Calculated properties

compound & symmetry & system & method & remark & result & observed \\
\hline
LiYSe2 & I41/amd, No. 141 & - & r2SCAN+D3(BJ)-ATM & - & computed minimum direct energy gap 1.971 eV & - \\
Pb3SnO6 & R-3, No. 148 & +2% strain applied along the [11-20] axis & DFT (r2SCAN) & - & elastic strain energy 2.451 meV per atom; applied uniaxial stress (σ > 0 for tension) 2.774 GPa & - \\
SnGeSi & C2/m & -0.8% biaxial strain in the (100) plane & rev-vdW-DF2 & - & density of electronic states g(E) within roughly 0.2 eV on either side of the Fermi level 0.030 states/eV per atom & - \\
Ir3Ga2Al & P4/mmm & - & hybrid DFT (HSE06) & without LO-TO splitting & highest Γ-point phonon frequency 392 cm⁻¹ & - \\
SrAuSb & P63/mmc, No. 194 & - & DFT (PBEsol) & - & V/N 27.3 Å³/atom & volume = 27.40 Å³/atom (diffraction) \\
PbCdSe2 & R3m, No. 160 & with the lattice vectors of HgCdSe2 & DFT (r2SCAN) & without LO-TO splitting & highest Γ-point phonon frequency 223 cm⁻¹ & - \\
ordered Ga0.2Al0.8N & R3m, No. 160 & external pressure of 2 GPa & DFT (PBEsol) & without LO-TO splitting & highest Γ-point phonon frequency 847 cm⁻¹ & - \\
Fr2CsAgF6 & Fm-3m, No. 225 & - & PET-MAD-S 1.6 (machine-learned potential) & - & formation enthalpy -2.32 eV atom⁻¹ & - \\
TiAu3 & R-3m, No. 166 & - & DFT (r2SCAN) & - & a 5.834 angstrom; c 7.135 angstrom; crystal density 15.13 g cm⁻³; avg. NN distance rNN 2.914 angstrom; average distance d_avg from Ti to the 12 nearest atoms 2.915 angstrom & - \\
Y3Au3Ag3Al2Ga & Imm2, No. 44 & +3.6% strain applied along the [001] axis & DFT (PBEsol) & - & density of electronic states g(E) within roughly 0.4 eV on either side of the Fermi level 0.373 states/eV per atom; elastic strain energy 3.039 meV per atom; applied uniaxial stress (σ > 0 for tension) 1.303 GPa & - \\
Ti3Mo2 & R-3m, No. 166 & - & hybrid DFT (HSE06) & - & density of electronic states g(E) within roughly 0.2 eV on either side of the Fermi level 0.680 states/eV per atom & - \\
ScZnRhO4 & Imma & -0.75% biaxial strain in the (100) plane & DFT (r2SCAN) & without LO-TO splitting & highest Γ-point phonon frequency 653 cm⁻¹ & - \\
CsMgAuS2 & Cmme, No. 67 & - & DFT (PBEsol) & - & G_VRH 10.64 GPa; Hill Young's modulus EH 27.87 GPa; isotropic Poisson ratio (VRH) 0.310; longitudinal acoustic velocity (polycrystalline average) 2.700 km/s; polycrystalline transverse sound velocity 1.417 km/s & - \\
ThSi2-type YSi2 & I41/amd, No. 141 & biaxial ε∥ = +1.5%, (001) plane & HISS & - & computed Eg 0.00 eV & unstrained YSi2 (phase not stated): band gap = 0 eV (metallic, no gap) \\
CdGeTeO6 & P312 & - & SevenNet-l3i5 (machine-learned potential) & - & minimum optical phonon frequency ω_min at the Γ point (imaginary modes negative) 111.3 cm⁻¹ & - \\
Zr4AgSnC2 & P-6m2 & - & DFT (PBEsol) & without LO-TO splitting & highest Γ-point phonon frequency 569 cm⁻¹ & - \\
hexagonal TiB2 & - & biaxial ε∥ = +1.2%, (10-10) plane & hybrid DFT (HSE06) & - & V/N 8.6 Å³/atom & unstrained TiB2 (P6/mmm): volume = 8.59 Å³/atom (diffraction) \\
ordered AuHgScTe0.5S2.5 & P1, No. 1 & - & hybrid DFT (HSE06) & - & computed minimum direct energy gap 2.554 eV & - \\
TaRuFeZn & F-43m, No. 216 & - & HISS & - & density of electronic states g(E) within roughly 0.2 eV on either side of the Fermi level 0.566 states/eV per atom; spin polarization near the Fermi level -53.90 %; maximum local spin moment 2.467 Bohr magnetons & - \\
FeSnSi & I4/mmm, No. 139 & - & LAK & - & density of electronic states g(E) within roughly 0.4 eV on either side of the Fermi level 0.394 states/eV per atom; spin polarization near the Fermi level -35.20 %; maximum local spin moment 1.548 Bohr magnetons & - \\
B1 AlAs & - & - & r2SCAN+D3(BJ) & - & formation enthalpy -0.28 eV atom⁻¹ & AlAs (F-43m): formation enthalpy = -29 kcal/mol, or -0.629 eV/atom \\
ordered In0.4Ga0.6P0.6As0.4 & R3m, No. 160 & biaxial ε∥ = +1.5%, (11-20) plane & r2SCAN+SOC & - & computed minimum direct energy gap 0.280 eV & - \\
CdInGaSiO6 & R3, No. 146 & - & optB88-vdW & - & V/N 11.2 Å³/atom & - \\
HfB & Cmcm, No. 63 & - & revTPSS & - & density of electronic states g(E) within roughly 0.2 eV on either side of the Fermi level 0.520 states/eV per atom; mean Fermi speed 4.290 10⁵ m/s & - \\